## Ga2Ca (Fd-3m, no. 227)
DFT-r2SCAN results
formation energy: -0.48 eV per atom
measured: Ga2Ca (P63/mmc): formation enthalpy -116 kJ/mol (give or take 0.05, at 298 K, by liquid-gallium solution calorimetry)

## TiSnS4 (Pc), +1.2% biaxial strain in the (001) plane
DFT-r2SCAN results
calculated smallest direct gap: 0.536 eV